Calculated properties

BaPtGe2 [Cmcm, #63] / r2SCAN meta-GGA / mean atomic volume: 23.4 A^3/atom
Ti4Ru [R-3m, #166] / r2SCAN meta-GGA / mean atomic volume: 15.9 A^3/atom
CsSrMnBr5 [C2/c] / r2SCAN+U+rVV10 / mean atomic volume: 38.9 A^3/atom
La6Cu2Au [Immm] / r2SCAN meta-GGA / mean atomic volume: 29.5 A^3/atom
Rb2HgTeSe [P2_1/m, #11] / r2SCAN+rVV10 / mean atomic volume: 39.6 A^3/atom
ScCo3P2 [C2/m, #12] / r2SCAN meta-GGA / mean atomic volume: 12.0 A^3/atom
YScMg2 [P4/mmm, #123] / r2SCAN meta-GGA / mean atomic volume: 25.5 A^3/atom
Ni13Rh2 [P-1, #2] / r2SCAN meta-GGA / mean atomic volume: 11.1 A^3/atom
K2Co(CO3)2·4H2O [P2_1/c, #14] / r2SCAN+U+rVV10 / mean atomic volume: 9.9 A^3/atom [lab value: volume 10.35 Å³/atom (diffraction)]
Ba2PmPaAs4 [P2/m] / r2SCAN+rVV10 / mean atomic volume: 30.3 A^3/atom
Ca3Ga2P4 [Pnnm, #58] / r2SCAN meta-GGA / mean atomic volume: 22.1 A^3/atom
HgHfF6 [R-3, #148] / r2SCAN meta-GGA / mean atomic volume: 16.3 A^3/atom
Ba3Np2VO9 [P-3m1] / r2SCAN meta-GGA / mean atomic volume: 15.3 A^3/atom
La3HfP4 [Cmmm, #65] / r2SCAN meta-GGA / mean atomic volume: 24.8 A^3/atom
Hf2Fe5B4 [Fmmm, #69] / r2SCAN meta-GGA / mean atomic volume: 10.7 A^3/atom
Cs2Sc2Bi2S [I4/mmm] / r2SCAN+rVV10 / mean atomic volume: 34.5 A^3/atom
L21 Au2ZrIn / r2SCAN meta-GGA / mean atomic volume: 19.4 A^3/atom [lab value: volume 19.05 Å³/atom (diffraction)]
Ti4Fe4Si7 [I4/mmm] / r2SCAN meta-GGA / mean atomic volume: 12.9 A^3/atom
RaMnSbF [P4/nmm, #129] / r2SCAN+rVV10 / mean atomic volume: 25.6 A^3/atom
HfPd8 [I4/mmm, #139] / r2SCAN meta-GGA / mean atomic volume: 15.3 A^3/atom
PdAg5Au6 [C2/m, #12] / r2SCAN meta-GGA / mean atomic volume: 17.2 A^3/atom
KYP2Se6 [P212121] / r2SCAN+rVV10 / mean atomic volume: 26.9 A^3/atom
Sr3Rh3Sn [Cmcm, #63] / r2SCAN meta-GGA / mean atomic volume: 25.0 A^3/atom
SrSbAs [P21/m] / r2SCAN+rVV10 / mean atomic volume: 30.4 A^3/atom